{"formula": "ordered In0.5Al0.5Sb", "sg": "#8", "xc": "PBEsol+SOC", "DOS within ~0.2 eV of EF [states/eV per atom]": 0.436}
{"formula": "GaSb", "case": "isolated sheet", "xc": "LDA+SOC", "DOS within ~0.2 eV of EF [states/eV per atom]": 0.427}
{"formula": "Se5SnW", "sg": "#107", "xc": "PBE", "DOS within ~0.2 eV of EF [states/eV per atom]": 0.432}
{"formula": "BaAl4", "sg": "I4/mmm", "case": "at 6 GPa", "xc": "PBE+SOC", "DOS within ~0.2 eV of EF [states/eV per atom]": 0.246}
{"formula": "CuO2Sn", "sg": "#99", "xc": "optB88-vdW", "remark": "doubtful: it relaxed to a cell whose proportions differ from the given one's by over 8%", "DOS within ~0.2 eV of EF [states/eV per atom]": 0.459, "mean Fermi velocity ⟨vF⟩ [10⁵ m/s]": 3.171}
{"formula": "wurtzite MnN", "xc": "PBE", "DOS within ~0.2 eV of EF [states/eV per atom]": 0.787, "mean Fermi velocity ⟨vF⟩ [10⁵ m/s]": 2.829, "spin polarization near EF [%]": -31.11, "largest local spin magnetic moment μ_spin [Bohr magnetons]": 1.481, "measured": "MnN (theta-MnN, tetragonally distorted NaCl type, I4/mmm): ordered moment 3.3 μB (for Mn, 300 K, neutron powder diffraction)"}
{"formula": "AsFe2Li2P", "sg": "#99", "xc": "PBEsol", "DOS within ~0.2 eV of EF [states/eV per atom]": 0.568}
{"formula": "AuSn8Sb", "sg": "C222", "xc": "LAK", "DOS within ~0.2 eV of EF [states/eV per atom]": 0.457}
{"formula": "CdN2Si", "sg": "#187", "xc": "r2SCAN+D3(BJ)", "DOS within ~0.2 eV of EF [states/eV per atom]": 0.441, "mean Fermi velocity ⟨vF⟩ [10⁵ m/s]": 4.063}
{"formula": "Y2PdInGe4", "sg": "P4/mmm", "xc": "PBE+SOC", "DOS within ~0.2 eV of EF [states/eV per atom]": 0.469}
{"formula": "Pb3Ge2Si", "sg": "P3m1", "xc": "WC", "DOS within ~0.2 eV of EF [states/eV per atom]": 0.161}
{"formula": "Ga2NiO6Sn", "sg": "#187", "xc": "PBEsol", "DOS within ~0.2 eV of EF [states/eV per atom]": 0.115}